Calculated properties

formula	symmetry	case	experiment	functional	remark	result
SrGa₂S₄	Fddd, #70	-	-	PBE0	-	calculated Eg (direct) 4.73 eV
K₂CrO₄	Pnma, #62	-	-	r²SCAN+rVV10	the highest of several in any direction	ωLO(q → 0) 992 1/cm
LiCrGe2O6	P21/c	-	a = 9.792, b = 8.715, c = 5.335 Å (monoclinic pyroxene, low-temperature, 2 K, neutron powder diffraction, on the paper's own axes)	revPBE+D3	-	cell parameter a 9.623 Å; length of lattice vector b 8.723 Å; lattice constant c 5.342 Å; interaxial angle β 103.06 degrees
body-centered cubic Nb	-	-	bulk modulus 168 GPa (bcc)	r²SCAN, Reuss's bound at 300 K	-	compression modulus 170 GPa
rock-salt RbI	Fm-3m	-	Debye temperature 99 K (NaCl type, 298 K, diffraction, X-ray Debye-Waller factors)	r²SCAN0	-	ΘD 114 K
orthorhombic BaI₂	-	-	volume 42.18 Å³/atom (diffraction)	MACE-MPA-0 (a learned potential that was trained on PBE), at its own relaxed structure and not DFT's	-	V/N 44.3 Å^3/atom
hcp Cd	P6₃/mmc, #194	-	bulk modulus 47 GPa	revPBE	-	compression modulus 34 GPa
Sc5Ga3	P63/mcm	-	a = 8.067, c = 6.036 Å (Si3Mn5 type)	vdW-DF2	-	cell parameter a 8.197 Å; lattice constant c 6.049 Å
orthorhombic perovskite SrZrO₃	Pnma, #62	at the r²SCAN equilibrium geometry	-	LC-ωPBE	-	calculated band-gap energy 10.88 eV
ZrSe₃	P2₁/m, #11	-	volume 23.74 Å³/atom (diffraction)	r²SCAN0	-	V/N 24.9 Å^3/atom
beta-NaFeO2-type LiGaS₂	-	at the r²SCAN equilibrium geometry	optical gap 4.02 eV (at 80 K, from a Tauc plot of absorption, on a single crystal)	r²SCANh	-	calculated band-gap energy 4.29 eV
CsCuZrS₃	Cmcm, #63	-	band gap 1.42 eV (diffuse reflectance)	MS2	-	calculated band-gap energy 0.81 eV